{"compound": "tetragonal gallium antimonate", "space_group": "I41md", "system": "temperature: 300", "method": "HSE06 hybrid DFT", "largest principal value of the lattice thermal conductivity tensor at 300 K (HSE06, phonon BTE) [W/(m·K)]": 28.37, "direction-averaged LTC in the isotopically pure limit at 300 K (phonon BTE at the HSE06 level) [W/(m·K)]": 25.43, "HSE06-BTE ratio of four-phonon to total scattering for heat-conducting modes at T = 300 K [%]": 3.0, "phonon MFP at 50% of cumulative κ_L at 300 K from the HSE06 Boltzmann transport equation [nm]": 66.7, "300 K lattice thermal conductivity (LTC) along a from the Peierls–Boltzmann equation using HSE06 [W/(m·K)]": 23.58, "κ_lat along the b axis at 300 K from the phonon Boltzmann equation in HSE06 [W/(m·K)]": 23.58}
{"compound": "zincblende gallium nitride", "space_group": "F-43m", "system": "temperature: 300", "lab value": "GaN (P63mc): thermal conductivity = 2 W/(cm K), or 200 W/(m K) (single crystal, 1e+18 carriers per cm³, in the basal plane, 298 K, n-type, laser flash)", "method": "HSE06 hybrid DFT", "largest principal value of the lattice thermal conductivity tensor at 300 K (HSE06, phonon BTE) [W/(m·K)]": 226.32, "direction-averaged LTC in the isotopically pure limit at 300 K (phonon BTE at the HSE06 level) [W/(m·K)]": 326.27, "HSE06-BTE ratio of four-phonon to total scattering for heat-conducting modes at T = 300 K [%]": 5.6, "phonon MFP at 50% of cumulative κ_L at 300 K from the HSE06 Boltzmann transport equation [nm]": 286.2, "300 K lattice thermal conductivity (LTC) along a from the Peierls–Boltzmann equation using HSE06 [W/(m·K)]": 226.32, "κ_lat along the b axis at 300 K from the phonon Boltzmann equation in HSE06 [W/(m·K)]": 226.32}
{"compound": "mcconnellite (cuprous chromite)", "system": "temperature: 300, grain: 20", "lab value": "thermal conductivity = 5.5 W/(m K) (polycrystal, 300 K)", "method": "HSE06 hybrid DFT", "remark": "without scattering by spins", "largest principal value of the lattice thermal conductivity tensor at 300 K (HSE06, phonon BTE) [W/(m·K)]": 93.71, "direction-averaged LTC in the isotopically pure limit at 300 K (phonon BTE at the HSE06 level) [W/(m·K)]": 85.58, "300 K lattice thermal conductivity (LTC) along a from the Peierls–Boltzmann equation using HSE06 [W/(m·K)]": 77.90, "κ_lat along the b axis at 300 K from the phonon Boltzmann equation in HSE06 [W/(m·K)]": 77.90, "lattice thermal conductivity along the c axis at 300 K (BTE, HSE06) [W/(m·K)]": 93.71}
{"compound": "LiGa3SnP4", "space_group": "R3m", "system": "temperature: 300", "method": "HSE06 hybrid DFT", "largest principal value of the lattice thermal conductivity tensor at 300 K (HSE06, phonon BTE) [W/(m·K)]": 18.56, "direction-averaged LTC in the isotopically pure limit at 300 K (phonon BTE at the HSE06 level) [W/(m·K)]": 14.48, "HSE06-BTE ratio of four-phonon to total scattering for heat-conducting modes at T = 300 K [%]": 11.6, "phonon MFP at 50% of cumulative κ_L at 300 K from the HSE06 Boltzmann transport equation [nm]": 103.8, "300 K lattice thermal conductivity (LTC) along a from the Peierls–Boltzmann equation using HSE06 [W/(m·K)]": 18.56, "κ_lat along the b axis at 300 K from the phonon Boltzmann equation in HSE06 [W/(m·K)]": 18.56}